potassium strontium tungsten oxide (K2SrWO5) (Cmcm, orthorhombic) by DFT (r2SCAN) -> enthalpy of formation -2.47 eV atom⁻¹
modified pyrochlore RbFe2F6 by r²SCAN+U -> enthalpy of formation -2.75 eV atom⁻¹
CaCO3 (P21/m) by DFT (r2SCAN) -> enthalpy of formation -2.42 eV atom⁻¹; vs lab value: CaCO3 (trigonal, R-3c): formation enthalpy = -2.502 eV/atom
CaLu2ZrN4 (Fmm2) by DFT (r2SCAN) -> enthalpy of formation -1.88 eV atom⁻¹
lithium iron sulfide (Li3Fe5S8) (P-42m, tetragonal) by r²SCAN+rVV10 -> enthalpy of formation -0.76 eV atom⁻¹
Ti4MoAl3 intermetallic (R-3m, rhombohedral) by DFT (PBE) -> enthalpy of formation -0.34 eV atom⁻¹
thallium rhenium oxide (Tl3ReO5) (R-3, rhombohedral) by DFT (r2SCAN) -> enthalpy of formation -1.23 eV atom⁻¹
W2HBr5 (Amm2) by r²SCAN+U+rVV10 -> enthalpy of formation -0.43 eV atom⁻¹
Ba2 Br2 Mo2 O7 (C2/m, monoclinic) by hybrid DFT (HSE06) -> enthalpy of formation -2.17 eV atom⁻¹
cesium manganese gold chloride (Cs2MnAuCl6) (I4/mmm, tetragonal) by r²SCAN+U -> enthalpy of formation -1.55 eV atom⁻¹
Na3Pb3Bi2 intermetallic (I4_122, tetragonal), spin-unpolarized by DFT (r2SCAN) -> enthalpy of formation -0.25 eV atom⁻¹
Ga1 In1 S1 Se1 (P-3m1, trigonal) by HSE06+D3 -> enthalpy of formation -0.64 eV atom⁻¹
TiRuSn4 (P6222) by DFT (r2SCAN) -> enthalpy of formation -0.18 eV atom⁻¹
reidite (ZrSiO4) (I4_1/a, tetragonal) by DFT (PBE) -> enthalpy of formation -3.03 eV atom⁻¹; vs lab value: ZrSiO4 (phase not stated): formation enthalpy = -2033.4 kJ/mol, or -3.5125 eV/atom (298 K)
Bi1 F2 H1 O1 (P2_1/m, monoclinic) by r²SCAN+rVV10 -> enthalpy of formation -1.99 eV atom⁻¹
thallium zinc bromide (Tl2ZnBr4) (P4_2/mcm, tetragonal) by DFT (r2SCAN) -> enthalpy of formation -1.00 eV atom⁻¹
CaCl2 (Pbcn) by r²SCAN+rVV10 -> enthalpy of formation -2.80 eV atom⁻¹; vs lab value: CaCl2 (Pnnm): formation enthalpy = -795.8 kJ/mol, or -2.749 eV/atom
RbSb (Cmmm), no spin by r²SCAN+rVV10 -> enthalpy of formation -0.43 eV atom⁻¹; vs lab value: RbSb (P212121): formation enthalpy = -100 kJ/mol (298.15 K, National Bureau of Standards selected value)
barium copper hydride (BaCu3H5) (I4/mcm, tetragonal) by DFT (r2SCAN) -> enthalpy of formation -0.08 eV atom⁻¹
yttrium ruthenium oxide (YRu2O6) (P-31m, trigonal) by DFT (r2SCAN) -> enthalpy of formation -1.89 eV atom⁻¹
CsRbO (F-43m) by r²SCAN+rVV10 -> enthalpy of formation -1.12 eV atom⁻¹
TiNbSn intermetallic (P6_3/mmc, hexagonal) by DFT (r2SCAN) -> enthalpy of formation -0.13 eV atom⁻¹
cobalt palladium chloride (CoPdCl4) (P2_1/m, monoclinic) by r²SCAN+U -> enthalpy of formation -0.82 eV atom⁻¹
barium manganese iron germanide (Ba2Mn3FeGe4) (P4_2/nnm, tetragonal) by DFT (r2SCAN) -> enthalpy of formation -0.41 eV atom⁻¹